We ran AM05 on B2 MgPd (+3% uniaxial strain along [001]) (remark: without LO-TO splitting) and found that its highest Γ-point phonon frequency is 258 cm-1.
When dhcp aluminum (+1% biaxial strain in the (0001) plane) is calculated with CHGNet 0.3.0 (machine-learned potential) (remark: without LO-TO splitting), the highest Γ-point phonon frequency is 137 cm-1.
We ran GFN1-xTB (tight binding) on wurtzite indium arsenide (space group P6$_3$mc) (remark: without LO-TO splitting) and found that its highest Γ-point phonon frequency is 232 cm-1. In the lab, InAs (P63mc) shows a highest zone-centre phonon of 217.2 cm⁻¹ (nanostructure, 78 K, Raman scattering).
We ran DFT (LDA) on In$_2$GaN$_3$ (space group P$\bar{3}$m1) (remark: without LO-TO splitting) and found that its highest Γ-point phonon frequency is 574 cm-1.
When Ca$_2$MnNbO$_6$ (space group P4/mmm) is calculated with CHGNet 0.3.0 (machine-learned potential) (remark: without LO-TO splitting), the highest Γ-point phonon frequency is 621 cm-1.
We ran DFT (LDA) on CsCdI$_2$Br (space group Pmmm) (-1.2% uniaxial strain along [010]) (remark: without LO-TO splitting) and found that its highest Γ-point phonon frequency is 186 cm-1.
When hexagonal close-packed iridium (-3% biaxial strain in the (0001) plane) is calculated with MEAM (force field) (remark: without LO-TO splitting), the highest Γ-point phonon frequency is 278 cm-1.
When tiemannite (mercury selenide) (+3% biaxial strain in the (001) plane) is calculated with DFT-PBEsol (remark: without LO-TO splitting), the highest Γ-point phonon frequency is 125 cm-1. Experimentally, unstrained HgSe (F-43m) has a highest zone-centre phonon of 133 cm⁻¹ (90 K, Raman scattering).
When AgAu$_2$N (space group P4/mmm) is calculated with PET-OMat-S (machine-learned potential) (remark: without LO-TO splitting), the highest Γ-point phonon frequency is 472 cm-1.
When AlB2-type vanadium diboride (-1% biaxial strain in the (0001) plane) is calculated with DFT-r2SCAN (remark: without LO-TO splitting), the highest Γ-point phonon frequency is 976 cm-1.
We ran PET-OMat-S (machine-learned potential) on CuAlSn (space group I4mm) (remark: without LO-TO splitting) and found that its highest Γ-point phonon frequency is 212 cm-1.
When MnCoNi (space group I4mm) is calculated with MACE-MPA-0 (machine-learned potential) (remark: without LO-TO splitting), the highest Γ-point phonon frequency is 204 cm-1.
We ran DFT-PBE on InBP2 (space group P-4m2) (remark: without LO-TO splitting) and found that its highest Γ-point phonon frequency is 627 cm-1.
We ran DFT-PBE on KSbS$_2$ (space group R$\bar{3}$m) (remark: without LO-TO splitting) and found that its highest Γ-point phonon frequency is 246 cm-1.
When cubic trivanadium silicide (at 8 GPa) is calculated with PET-OMat-S (machine-learned potential) (remark: without LO-TO splitting), the highest Γ-point phonon frequency is 367 cm-1.
We ran DFT-PBEsol on elpasolite (dipotassium sodium hexafluoroaluminate) (-1.5% biaxial strain in the (111) plane) (remark: without LO-TO splitting) and found that its highest Γ-point phonon frequency is 586 cm-1. As measured, unstrained K2NaAlF6 (Fm-3m) has a highest zone-centre phonon of 590 cm⁻¹ (infrared band).